Volume: calculated and measured

### Hg3Se2Cl2 (I213)
| source | value | notes |
|---|---|---|
| HSE | 28.48 Å³/atom | calculated |
| GGA-PBEsol | 26.73 Å³/atom | calculated |
| MACE-MPA-0 (machine-learned potential) | 29.49 Å³/atom | calculated |
| r²SCAN | 27.66 Å³/atom | calculated |
| GGA-PBE | 29.34 Å³/atom | calculated |
| r2SCAN+rVV10 | 26.54 Å³/atom | calculated |
| HSE06+D3 | 26.17 Å³/atom | calculated |
| lab | 26.56 Å³/atom | diffraction |

### CH3LaO7S (P43)
| source | value | notes |
|---|---|---|
| r2SCAN+rVV10 | 10.86 Å³/atom | calculated |
| lab | 11.14 Å³/atom | 293 K, diffraction |
| lab | 11.18 Å³/atom | 296 K, diffraction |

### Fe2(HPO3)3 (P63/m)
| source | value | notes |
|---|---|---|
| r2SCAN+U | 12.23 Å³/atom | calculated |
| lab | 12.07 Å³/atom | 293 K, diffraction |

### BaFe2P2 (I4/mmm)
| source | value | notes |
|---|---|---|
| GGA-PBE | 17.93 Å³/atom | calculated |
| GGA-PBEsol | 17.2 Å³/atom | calculated |
| PET-OMAD-S (machine-learned potential) | 17.26 Å³/atom | calculated |
| RPBE | 18.43 Å³/atom | calculated |
| DFT-LDA | 16.91 Å³/atom | calculated |
| r²SCAN | 19.29 Å³/atom | calculated |
| SevenNet-l3i5 (machine-learned potential) | 18.1 Å³/atom | calculated |
| SevenNet-0 (machine-learned potential) | 18.04 Å³/atom | calculated |
| lab | 18.35 Å³/atom | diffraction |

### Ca3Be6(B3O10)(BO3)2F (P63/m)
| source | value | notes |
|---|---|---|
| r²SCAN | 8.69 Å³/atom | calculated |
| lab | 8.70 Å³/atom | 153 K, diffraction |

### C7H9BrCuN (C2/c)
| source | value | notes |
|---|---|---|
| r2SCAN+rVV10 | 10.06 Å³/atom | calculated |
| lab | 11.06 Å³/atom | 298 K, diffraction |

### EuGa2Se4 (Fddd)
| source | value | notes |
|---|---|---|
| vdW-DF-cx | 25.43 Å³/atom | calculated |
| r²SCAN | 26.42 Å³/atom | calculated |
| GGA-PBEsol | 25.21 Å³/atom | calculated |
| r2SCAN0 | 26.61 Å³/atom | calculated |
| GGA-PBE | 27 Å³/atom | calculated |
| rVV10 | 26.94 Å³/atom | calculated |
| PBE0 | 26.92 Å³/atom | calculated |
| DFT-LDA | 24.23 Å³/atom | calculated |
| lab | 26.18 Å³/atom | diffraction |

### orthorhombic InS (Pnnm)
| source | value | notes |
|---|---|---|
| vdW-DF3-opt2 | 23.55 Å³/atom | calculated |
| PET-MAD-S 1.6 (machine-learned potential) | 24.74 Å³/atom | calculated |
| r2SCAN+D4 | 24.02 Å³/atom | calculated |
| HSE06+D3 | 22.67 Å³/atom | calculated |
| MACE-MPA-0+D3(BJ) (machine-learned potential) | 23.39 Å³/atom | calculated |
| DFT-LDA | 22.18 Å³/atom | calculated |
| GGA-PBEsol | 23.07 Å³/atom | calculated |
| r²SCAN | 24.85 Å³/atom | calculated |
| lab | 23.29 Å³/atom | diffraction |

### BaGd2Te4 (Pnma)
| source | value | notes |
|---|---|---|
| r2SCAN+rVV10 | 35.93 Å³/atom | calculated |
| PBE+U | 36.88 Å³/atom | calculated |
| r²SCAN | 36.64 Å³/atom | calculated |
| lab | 35.64 Å³/atom | diffraction |

### KAg3Se2 (C2/m)
| source | value | notes |
|---|---|---|
| PET-OMAD-S (machine-learned potential) | 23.06 Å³/atom | calculated |
| r²SCAN | 24.17 Å³/atom | calculated |
| GGA-PBEsol | 22.97 Å³/atom | calculated |
| HSE | 24.87 Å³/atom | calculated |
| PET-MAD-S 1.6 (machine-learned potential) | 24.26 Å³/atom | calculated |
| SevenNet-l3i5 (machine-learned potential) | 25.05 Å³/atom | calculated |
| r2SCAN+rVV10 | 23.44 Å³/atom | calculated |
| GGA-PBE | 24.89 Å³/atom | calculated |
| lab | 23.98 Å³/atom | diffraction |

### Ba3(BO3)P (P63/mmc)
| source | value | notes |
|---|---|---|
| DFT-LDA | 21.14 Å³/atom | calculated |
| GGA-PBE | 22.68 Å³/atom | calculated |
| PBEsol+D3(BJ) | 20.93 Å³/atom | calculated |
| MACE-MPA-0 (machine-learned potential) | 22.37 Å³/atom | calculated |
| GGA-PBEsol | 21.63 Å³/atom | calculated |
| SevenNet-0 (machine-learned potential) | 23.05 Å³/atom | calculated |
| r²SCAN | 22.41 Å³/atom | calculated |
| MS-PBEl | 22.87 Å³/atom | calculated |
| lab | 22.13 Å³/atom | diffraction |

### AgO (C2/c)
| source | value | notes |
|---|---|---|
| MACE-MPA-0 (machine-learned potential) | 15.95 Å³/atom | calculated |
| r²SCAN | 14.83 Å³/atom | calculated |
| GGA-PBEsol | 14.67 Å³/atom | calculated |
| lab | 13.31 Å³/atom | diffraction |
| lab | 13.33 Å³/atom | diffraction |

### Rb3Fe2Se4 (Pnma)
| source | value | notes |
|---|---|---|
| r2SCAN+rVV10 | 29.82 Å³/atom | calculated |
| lab | 30.38 Å³/atom | 294 K, diffraction |

### Dy3Ni6Al2 (Im-3m)
| source | value | notes |
|---|---|---|
| GGA-PBE | 15.99 Å³/atom | calculated |
| r²SCAN | 15.74 Å³/atom | calculated |
| lab | 16.12 Å³/atom | diffraction |

### Gd2OS2 (P21/c)
| source | value | notes |
|---|---|---|
| PBE+U | 20.32 Å³/atom | calculated |
| PET-OMat-S+D3(BJ) (machine-learned potential) | 19.47 Å³/atom | calculated |
| r²SCAN | 20 Å³/atom | calculated |
| GGA-PBE | 20.17 Å³/atom | calculated |
| r2SCAN+rVV10 | 19.75 Å³/atom | calculated |
| GGA-PBEsol | 19.29 Å³/atom | calculated |
| lab | 19.89 Å³/atom | 293 K, diffraction |

### Hf3Mn2Ga6 (Pmmn)
| source | value | notes |
|---|---|---|
| r²SCAN | 16.5 Å³/atom | calculated |
| lab | 16.38 Å³/atom | diffraction |